[r2SCAN+rVV10] (0001)-oriented Bi₃Se₄ surface [R3̄m]: electron work function = 4.67 eV
[DFT (r2SCAN)] (0 1 0)-oriented MnP-type IrSi surface [Pnma]: electron work function = 4.93 eV [observed: IrSi (Pnma): work function = 5.08 eV (photoemission in UHV)]
[DFT (r2SCAN)] ZrFe3 [R-3m], (11-26) surface: electron work function = 3.96 eV
[DFT (r2SCAN)] CaCu3Ga2 [P6/mmm], (21-32) surface: electron work function = 3.79 eV
[DFT (r2SCAN)] (1 1 0)-oriented Ti₅GeSi₂ surface [Cmcm]: electron work function = 4.59 eV
[DFT (r2SCAN)] (2 0 1)-oriented In₃Nb₁₃ surface [Fm3̄]: electron work function = 4.08 eV
[DFT (r2SCAN)] Ca3Cu4Si4 [Immm], (121) surface: electron work function = 3.69 eV
[r2SCAN+D4] (0 1 0)-oriented Ge₅Te₆ surface [C2/m]: electron work function = 4.90 eV